Calculated properties

Calculations on monoclinic SrGaH5 in P2_1, monoclinic with r2SCAN yield a ΔEf of -0.25 eV atom⁻¹.
With HSE06, we obtain for GaAlCl6 in P312 a theoretical band-gap energy of 5.16 eV.
Calculations on Cs2BiCuBr6 in Fm-3m with HSE06 yield a theoretical band-gap energy of 1.61 eV.
With PBEsol, we obtain for tetragonal TlBaLaF6 in I4mm, tetragonal an ion-clamped dielectric constant of 2.73, a lowest optical phonon frequency at Γ of 41 1/cm and a top of the phonon spectrum at Γ with the LO–TO correction applied of 371 1/cm.
With r²SCAN+rVV10, we obtain for trirutile MgSb2O6 a magnetic moment per atom of 0.00 μB/atom.
Calculations on cubic LiBa2TcO6 in Fm-3m, cubic with vdW-DF-cx yield a ΔEf of -2.37 eV atom⁻¹.
With DD-RSH-CAM with spin-orbit coupling, we obtain for CdZn2PBr3 in Pm a theoretical DD-RSH-CAM direct–fundamental gap difference Eg,dir − Eg of 0.00 eV.
With r²SCAN+rVV10, we obtain for trigonal ThMg2Ge2 in P-3m1, trigonal an average volume per atom of 23.9 Å3/atom.
With r²SCAN with spin-orbit coupling, we obtain for hexagonal RbSnBi in P-6m2, hexagonal a signed inversion gap at the r2SCAN level (positive if normal, negative if inverted) of -0.66 eV.
With r²SCAN, averaged at 300 K, we obtain for tetragonal NaFeAs in P4/nmm, tetragonal a mean hole effective mass mh* of 0.90 mₑ.
Calculations on rhombohedral Pd3Hg2O2 in R-3m, rhombohedral with r2SCAN yield an average volume per atom of 17.8 Å3/atom.
Calculations on orthorhombic SbOI in Pnma, orthorhombic with r²SCAN+rVV10 yield a magnetic moment per atom of 0.00 μB/atom.
Calculations on hexagonal La2URu3 in P6_3/mmc, hexagonal with PBEsol yield a magnetic moment per atom of 0.00 μB/atom.
Calculations on alpha-NaMnO2 in C2/m, monoclinic with r²SCAN+U yield a largest atomic magnetic moment of 3.32 Bohr magnetons, a volume magnetization μ0M of 0.00 T and a FM stabilisation energy against the most favourable competing order of -48 meV per magnetic atom. In experiments on it, the ordered moment is 2.92 μB (for Mn, neutron powder diffraction).
Calculations on orthorhombic LaMoCrB6 in Imm2, orthorhombic with r2SCAN yield a largest atomic magnetic moment of 1.30 Bohr magnetons, a volume magnetization μ0M of 0.00 T, an absolute spin polarisation at the Fermi level of 0.0 % and a FM stabilisation energy against the most favourable competing order of -12 meV per magnetic atom.
With r²SCAN+rVV10, we obtain for CsLiTiSe3 in Cmcm (no spin) a ΔEf of -1.38 eV atom⁻¹.
With r2SCAN, we obtain for NaBiS2 in C2/c a magnetic moment per atom of 0.00 μB/atom.
Calculations on trigonal ZnSnTeO6 in P312, trigonal with HSE06 yield a theoretical min. direct gap of 3.59 eV, a ρ of 6.40 g cm⁻³ and an energy relative to competing phases of 75 meV/atom.
Calculations on rhombohedral TlIF6 in R-3, rhombohedral with HSE06 yield a theoretical min. direct gap of 4.86 eV.
Calculations on orthorhombic Rb6Zn2Te7 in Cmmm, orthorhombic with r²SCAN+rVV10 yield a magnetic moment per atom of 0.00 μB/atom.
Calculations on hexagonal ZnWN2 in P6_3mc, hexagonal (temperature: 300) with PET-MAD, anharmonic (SCPH), static frequency at 300 K, on a structure that the potential relaxed and DFT didn't yield a static-limit frequency of the softest q = 0 optical phonon at room temperature from SCPH with a machine-learned force field of 43 1/cm.
Calculations on rhombohedral ZrGeF6 in R3, rhombohedral with r2SCAN yield a modulus of rigidity (G) of 3.8 GPa and a modulus of elasticity of 10.1 GPa.
With r²SCAN, static, by perturbation theory, we obtain for SnPSeS2 in Pc a powder-averaged static SHG coefficient of 32.21 pm/V and a static SHG d_max (parallel polarizations) of 54.71 pm/V.
With PBEsol, for the best-conducting or the mean polarisation, we obtain for ScCoNiSi2 in I-4m2 (wavelength: 633, thickness: 10) (remark: above a zero of ε1 at 1.82 eV that is too damped to count) an energy of the first plasmon for the polarisation of highest conductivity or averaged over polarisations of 18.65 eV.
With HSE06, we obtain for tetragonal Li2HgSiTe4 in I-4, tetragonal a theoretical band-gap energy of 2.39 eV.
With Boltzmann transport at a constant relaxation time (r²SCAN's bands fitted to HSE06's, without spin-orbit coupling), we obtain for sulvanite-type Cu3TaSe4 in P-43m (temperature: 300, bands: hse06, doping: 19) a thermoelectric power from the band structure alone for 10¹⁹ holes/cm³ at room temperature of 384 μV K⁻¹, a conductivity mass of holes (p = 10¹⁹ cm⁻³, T = 300 K) of 0.78 mₑ, a p-type complexity factor Nv*K* at room temperature and p = 10¹⁹ cm⁻³ of 4.1, a p-type PF_max (300 K, τ = 10 fs) of 16.3 μW/(cm K²), a maximum p-type power factor along the best axis at room temperature (τ = 10 fs) of 16.3 μW/(cm K²) and a p-type power factor anisotropy at room temperature (best-axis peak over worst-axis value at the same doping) of 1.0.
Calculations on RuZn3 in I4/mmm with r2SCAN yield a magnetic moment per atom of 0.12 μB/atom.
With r²SCAN+rVV10, we obtain for tetragonal NH4Na2I3 in I-42m, tetragonal a ρ of 3.23 g cm⁻³, an energy relative to competing phases of 43 meV/atom and an E_coh of 2.92 eV atom⁻¹.
Calculations on monoclinic Tl3Ag2SbTe4 in C2/m, monoclinic with r²SCAN+rVV10 (remark: without LO-TO splitting) yield a highest phonon wavenumber at q = 0 (without LO–TO splitting) of 127 1/cm.
With r²SCAN+rVV10, we obtain for mixed-valence perovskite CsAuBr3 a magnetic moment per atom of 0.00 μB/atom.
With r2SCAN, we obtain for trigonal Tc2Pd4N in P3m1, trigonal a ρ of 11.33 g cm⁻³, an energy relative to competing phases of 77 meV/atom, an E_coh of 4.83 eV atom⁻¹ and a density of states at the Fermi level of 1.08 per eV per atom.
Calculations on RbAlTe2 in I-42d with r2SCAN yield a magnetic moment per atom of 0.00 μB/atom.